We ran CHGNet 0.3.0 (machine-learned potential) on Pb2ScBiO6 (space group P4/mmm, tetragonal) (at 6 GPa) and found that its volume per atom is 14.3 Å3/atom. When Al4PAs2Sb (space group Cm, monoclinic) is calculated with DFT-PBEsol, the volume per atom is 23.7 Å3/atom. We ran MACE-MPA-0 (machine-learned potential) on InAgO (space group Cmme, orthorhombic) and found that its volume per atom is 20.3 Å3/atom. When HoB2 (space group P6/mmm, hexagonal) (-1% biaxial strain in the (0001) plane) is calculated with MACE-MPA-0 (machine-learned potential), the volume per atom is 11.5 Å3/atom. Measurements on unstrained HoB2 (P6/mmm) find a volume of 11.85 Å³/atom (diffraction).